First-principles data

r2SCAN gives RbLu(SO4)2 (P2/c) a rate of change of the top mode's frequency with pressure of 5.8 cm-1/GPa, a γ_i of the highest-frequency mode of 0.15, a lowest mode Grüneisen constant from 50 cm-1 upwards of -0.03 and a bulk modulus B of 34 GPa.
r2SCAN gives rock-salt magnesium sulfide (Fm-3m) a rate of change of the top mode's frequency with pressure of 8.8 cm-1/GPa, a γ_i of the highest-frequency mode of 2.96, a lowest mode Grüneisen constant from 50 cm-1 upwards of 2.96 and a bulk modulus B of 80 GPa. Experimentally, it has a bulk modulus of 78.9 GPa (powder, high-pressure equation of state).
r2SCAN predicts that Cu₃GeO₂(PO₄)₂ (P2₁/m) has a rate of change of the top mode's frequency with pressure of 3.3 cm-1/GPa, a γ_i of the highest-frequency mode of 0.25 and a bulk modulus B of 86 GPa.
r2SCAN gives V3S (P42/nbc) a rate of change of the top mode's frequency with pressure of 3.6 cm-1/GPa, a γ_i of the highest-frequency mode of 1.68, a lowest mode Grüneisen constant from 50 cm-1 upwards of 1.0 and a bulk modulus B of 214 GPa.
r2SCAN+rVV10 predicts that Mg₂TeSe (I-42d) has a rate of change of the top mode's frequency with pressure of 7.8 cm-1/GPa, a γ_i of the highest-frequency mode of 1.12, a lowest mode Grüneisen constant from 50 cm-1 upwards of -1.8 and a bulk modulus B of 44 GPa.
r2SCAN gives BaRh(PO₄)₂ (C2/m) a rate of change of the top mode's frequency with pressure of 4.2 cm-1/GPa, a γ_i of the highest-frequency mode of 0.23, a lowest mode Grüneisen constant from 50 cm-1 upwards of -0.03 and a bulk modulus B of 63 GPa.
r2SCAN gives Nb₃AlC₂ (P6₃/mmc) a rate of change of the top mode's frequency with pressure of 4.6 cm-1/GPa, a γ_i of the highest-frequency mode of 1.54, a lowest mode Grüneisen constant from 50 cm-1 upwards of 1.09 and a bulk modulus B of 212 GPa.
r2SCAN predicts that sodium metathioborate (R-3c) has a rate of change of the top mode's frequency with pressure of 8.9 cm-1/GPa, a γ_i of the highest-frequency mode of 0.20, a lowest mode Grüneisen constant from 50 cm-1 upwards of -0.4 and a bulk modulus B of 21 GPa.
r2SCAN+rVV10 gives In₂BiAs (I-42d) a rate of change of the top mode's frequency with pressure of 7.1 cm-1/GPa, a γ_i of the highest-frequency mode of 1.60, a lowest mode Grüneisen constant from 50 cm-1 upwards of -1.1 and a bulk modulus B of 48 GPa.
r2SCAN gives Pt3Si (C2/m) a rate of change of the top mode's frequency with pressure of 2.2 cm-1/GPa, a γ_i of the highest-frequency mode of 1.23, a lowest mode Grüneisen constant from 50 cm-1 upwards of 0.2 and a bulk modulus B of 216 GPa.
r2SCAN+rVV10 gives K2SiP2 (Ibam) a rate of change of the top mode's frequency with pressure of 9.6 cm-1/GPa, a γ_i of the highest-frequency mode of 0.55, a lowest mode Grüneisen constant from 50 cm-1 upwards of 0.09 and a bulk modulus B of 28 GPa.
r2SCAN+rVV10 predicts that TlErS2 (R-3m) has a rate of change of the top mode's frequency with pressure of 4.8 cm-1/GPa, a γ_i of the highest-frequency mode of 0.94, a lowest mode Grüneisen constant from 50 cm-1 upwards of 0.94 and a bulk modulus B of 55 GPa.
r2SCAN+U predicts that BiMnO₄ (I4₁/amd) (remark: In frozen waves, with the same functional and other k-points, the mode nearest to the one at 39i cm⁻¹ lies at 25i, so that frequency is doubtful) has a rate of change of the top mode's frequency with pressure of 4.0 cm-1/GPa, a γ_i of the highest-frequency mode of 0.55 and a bulk modulus B of 110 GPa.
r2SCAN gives FeAl₃Si₂ (Pbcn) a rate of change of the top mode's frequency with pressure of 5.1 cm-1/GPa, a γ_i of the highest-frequency mode of 1.31, a lowest mode Grüneisen constant from 50 cm-1 upwards of 0.5 and a bulk modulus B of 125 GPa.
r2SCAN+rVV10 predicts that CrSiTe3 (R-3) has a rate of change of the top mode's frequency with pressure of 2.6 cm-1/GPa, a γ_i of the highest-frequency mode of 0.12, a lowest mode Grüneisen constant from 50 cm-1 upwards of 0.12 and a bulk modulus B of 25 GPa. Experiment gives it a bulk modulus of 37 GPa.
r2SCAN predicts that CuMnCrS₄ (Imma) has a rate of change of the top mode's frequency with pressure of 7.1 cm-1/GPa, a γ_i of the highest-frequency mode of 1.69, a lowest mode Grüneisen constant from 50 cm-1 upwards of 0.1 and a bulk modulus B of 93 GPa.
r2SCAN gives Cu₂CdSiSe₄ (Pmn2₁) a rate of change of the top mode's frequency with pressure of 6.7 cm-1/GPa, a γ_i of the highest-frequency mode of 1.07, a lowest mode Grüneisen constant from 50 cm-1 upwards of -0.4 and a bulk modulus B of 66 GPa.
r2SCAN gives α-cristobalite silica (P4₁2₁2) a rate of change of the top mode's frequency with pressure of -15.4 cm-1/GPa, a γ_i of the highest-frequency mode of -0.19, a lowest mode Grüneisen constant from 50 cm-1 upwards of -0.24 and a bulk modulus B of 15 GPa. In experiments on it, the bulk modulus is 16.4 GPa (α-cristobalite, 298 K, adiabatic).
r2SCAN gives orthorhombic lanthanum dititanate (Cmc2₁) a rate of change of the top mode's frequency with pressure of 0.4 cm-1/GPa, a γ_i of the highest-frequency mode of 0.07 and a bulk modulus B of 133 GPa.
r2SCAN gives MnCo₄Al₅ (P4/mmm) a rate of change of the top mode's frequency with pressure of 2.4 cm-1/GPa, a γ_i of the highest-frequency mode of 0.86, a lowest mode Grüneisen constant from 50 cm-1 upwards of 0.86 and a bulk modulus B of 148 GPa.
r2SCAN+U gives Nd3FeO6 (Cmc21) a rate of change of the top mode's frequency with pressure of 3.5 cm-1/GPa, a γ_i of the highest-frequency mode of 0.73, a lowest mode Grüneisen constant from 50 cm-1 upwards of 0.1 and a bulk modulus B of 135 GPa.
r2SCAN gives matlockite-type terbium oxychloride a rate of change of the top mode's frequency with pressure of 4.1 cm-1/GPa, a γ_i of the highest-frequency mode of 0.62, a lowest mode Grüneisen constant from 50 cm-1 upwards of 0.42 and a bulk modulus B of 80 GPa.
r2SCAN predicts that Mg₃Ni₂Ga (Fd-3m) has a rate of change of the top mode's frequency with pressure of 5.3 cm-1/GPa, a γ_i of the highest-frequency mode of 1.52, a lowest mode Grüneisen constant from 50 cm-1 upwards of 0.9 and a bulk modulus B of 87 GPa.
r2SCAN predicts that PbTi₂O₆ (C2/m) has a rate of change of the top mode's frequency with pressure of 6.3 cm-1/GPa, a γ_i of the highest-frequency mode of 1.38, a lowest mode Grüneisen constant from 50 cm-1 upwards of -1.13 and a bulk modulus B of 158 GPa.
r2SCAN+rVV10 predicts that cinnabar-type mercury selenide has a rate of change of the top mode's frequency with pressure of -3.1 cm-1/GPa, a γ_i of the highest-frequency mode of -0.35, a lowest mode Grüneisen constant from 50 cm-1 upwards of -1.1 and a bulk modulus B of 25 GPa. Measurements on HgSe (zincblende, F-43m) find a bulk modulus of 50 GPa.
r2SCAN gives zinc-blende ZnS (F-43m) a rate of change of the top mode's frequency with pressure of 6.2 cm-1/GPa, a γ_i of the highest-frequency mode of 1.78, a lowest mode Grüneisen constant from 50 cm-1 upwards of 1.78 and a bulk modulus B of 79 GPa. Experiment gives it a bulk modulus of 76 GPa (cubic ZnS type, mean cation polyhedral modulus, equals crystal's by symmetry).
r2SCAN predicts that Fe₆Si₂B (P-62m) has a rate of change of the top mode's frequency with pressure of 4.5 cm-1/GPa, a γ_i of the highest-frequency mode of 1.52, a lowest mode Grüneisen constant from 50 cm-1 upwards of 1.2 and a bulk modulus B of 208 GPa.
r2SCAN+U gives nickel manganite (Imma) a rate of change of the top mode's frequency with pressure of 4.3 cm-1/GPa, a γ_i of the highest-frequency mode of 1.25, a lowest mode Grüneisen constant from 50 cm-1 upwards of -0.14 and a bulk modulus B of 175 GPa. In the lab, NiMn2O4 (Fd-3m) shows a bulk modulus of 206 GPa.
r2SCAN+U gives Ba3CaFe2O9 (P63/mmc) a rate of change of the top mode's frequency with pressure of 8.3 cm-1/GPa, a γ_i of the highest-frequency mode of 1.22, a lowest mode Grüneisen constant from 50 cm-1 upwards of 0.54 and a bulk modulus B of 111 GPa.
r2SCAN predicts that Gd₃YO₆ (R-3) has a rate of change of the top mode's frequency with pressure of 5.1 cm-1/GPa, a γ_i of the highest-frequency mode of 1.20, a lowest mode Grüneisen constant from 50 cm-1 upwards of -0.8 and a bulk modulus B of 142 GPa.
r2SCAN gives KNaReH₉ (Pnma) a rate of change of the top mode's frequency with pressure of 10.3 cm-1/GPa, a γ_i of the highest-frequency mode of 0.12, a lowest mode Grüneisen constant from 50 cm-1 upwards of 0.11 and a bulk modulus B of 23 GPa.
r2SCAN predicts that nickel monophosphide (Pbca) has a rate of change of the top mode's frequency with pressure of 4.2 cm-1/GPa, a γ_i of the highest-frequency mode of 1.77, a lowest mode Grüneisen constant from 50 cm-1 upwards of -0.8 and a bulk modulus B of 162 GPa.